- Sc₂Sn₃O₉ (P6₃/mcm): DFT-r2SCAN optical permittivity ε_opt 4.18, minimum optical phonon frequency at q = 0 68 1/cm, highest phonon frequency at Γ with the non-analytical term correction 762 1/cm
- Sr₂La₂O₅ (Cmcm): DFT-r2SCAN optical permittivity ε_opt 3.86, minimum optical phonon frequency at q = 0 -6 1/cm, highest phonon frequency at Γ with the non-analytical term correction 514 1/cm
- clinoenstatite (MgSiO₃): DFT-r2SCAN optical permittivity ε_opt 2.74, minimum optical phonon frequency at q = 0 122 1/cm, highest phonon frequency at Γ with the non-analytical term correction 1155 1/cm; vs lab value: MgSiO3 (Pbca): electronic permittivity = 2.66 (along c, 60 K, polarised infrared reflectance)
- Ba₅P₄ (Pnma): DFT-r2SCAN optical permittivity ε_opt 8.34
- MgNi3O4 (Pm-3m): HSE06, on the structure from r2SCAN+U optical permittivity ε_opt 4.61
- Bi₄Si₃O₁₂ (I4̄3d): DFT-r2SCAN optical permittivity ε_opt 3.93, minimum optical phonon frequency at q = 0 54 1/cm, highest phonon frequency at Γ with the non-analytical term correction 994 1/cm
- La₂CrO₆ (C2/c): DFT-HSE06 optical permittivity ε_opt 4.11, minimum optical phonon frequency at q = 0 76 1/cm, highest phonon frequency at Γ with the non-analytical term correction 1026 1/cm
- La2Zn2O5 (Pnma): DFT-r2SCAN optical permittivity ε_opt 4.43, minimum optical phonon frequency at q = 0 43 1/cm, highest phonon frequency at Γ with the non-analytical term correction 613 1/cm
- MgMo₂O₇ (P2₁/c): DFT-HSE06 optical permittivity ε_opt 2.81, minimum optical phonon frequency at q = 0 37 1/cm, highest phonon frequency at Γ with the non-analytical term correction 1064 1/cm
- tetragonal YPO₄: DFT-HSE06 optical permittivity ε_opt 3.01, minimum optical phonon frequency at q = 0 125 1/cm, highest phonon frequency at Γ with the non-analytical term correction 1202 1/cm
- SrNi2(AsO4)2 (R-3): HSE06, on the structure from r2SCAN+U optical permittivity ε_opt 3.39
- LuVO4 (C2/m): DFT-HSE06 optical permittivity ε_opt 3.49, minimum optical phonon frequency at q = 0 28 1/cm, highest phonon frequency at Γ with the non-analytical term correction 1065 1/cm
- Ga₄TiO₈ (C2/m): DFT-r2SCAN optical permittivity ε_opt 4.10, minimum optical phonon frequency at q = 0 65 1/cm, highest phonon frequency at Γ with the non-analytical term correction 802 1/cm
- Y₂ZrO₅ (Pnma): DFT-r2SCAN optical permittivity ε_opt 4.67, minimum optical phonon frequency at q = 0 76 1/cm, highest phonon frequency at Γ with the non-analytical term correction 674 1/cm
- YVO4 (I41/amd): DFT-r2SCAN optical permittivity ε_opt 3.96, minimum optical phonon frequency at q = 0 92 1/cm, highest phonon frequency at Γ with the non-analytical term correction 967 1/cm
- La₃BiO₆ (R3̄): DFT-HSE06 optical permittivity ε_opt 4.22, minimum optical phonon frequency at q = 0 -41 1/cm, highest phonon frequency at Γ with the non-analytical term correction 544 1/cm